Simulation summary

formula; symmetry; functional; result; measured
Tl2Cd3Se4; P-3m1; r2SCAN+rVV10; volume 28.9 Å³/atom; -
tetragonal RuTiO4; I41md, no. 109; r2SCAN meta-GGA; formation energy -2.22 eV/atom; -
monoclinic V2CoO6; P21/c, no. 14; r2SCAN meta-GGA; "largest atomic moment 2.42 μB; magnetisation 0.00 T; lead of parallel spins over the best other order -1 meV per magnetic atom"; "V2CoO6 (C2/m): ordered moment = 4.77 μB (for Co, 4 K, neutron powder diffraction); V2CoO6 (P-1): saturation moment per atom = 0.3222 μB (powder, in a saturating field, 2 K, magnetisation isotherm)"
orthorhombic C2H4OBr2; P21212, no. 18; r2SCAN+D4; volume 14.7 Å³/atom; -
orthorhombic Nb3NaO6; Immm, no. 71; r2SCAN meta-GGA; "density 5.53 g/cm³; energy above competing phases -18 meV/atom; cohesive energy 6.45 eV/atom; states at Fermi level 0.10 per eV per atom"; -
Cs2LiVI6; P-3m1; r2SCAN+rVV10; calculated least direct gap 0.80 eV; -
rhombohedral NbScO3; R32, no. 155; r2SCAN meta-GGA; calculated band gap 0.00 eV; -
monoclinic NaMnSO4F; C2/c, no. 15; constrained RPA (on PBEsol's bands without spin); "repulsion U in the frontier d bands by constrained RPA 6.2 eV; Hund's coupling J in the frontier d bands by constrained RPA 0.55 eV; ratio U/W of the frontier d bands by constrained RPA 3.27; ratio of the cost of moving an electron between two ions to its orbitals' spread by hopping 10.02"; -
quartz (SiO2); P3121, no. 152; DFT (PBE); formation energy -2.77 eV/atom; formation enthalpy = -910.9 kJ/mol (298 K, Kubaschewski thermochemical tables)
tetragonal Pb2LiF5; I41/a, no. 88; r2SCAN meta-GGA; "density 7.60 g/cm³; energy above competing phases 111 meV/atom; cohesive energy 4.03 eV/atom"; -
cubic ordered LiSr0.5Ca0.5H3; Fm-3m, no. 225; HSE06 hybrid DFT; calculated band gap 2.49 eV; -
SbHCl2; P21/m; r2SCAN+D4; net magnetic moment 0.00 μB/atom; -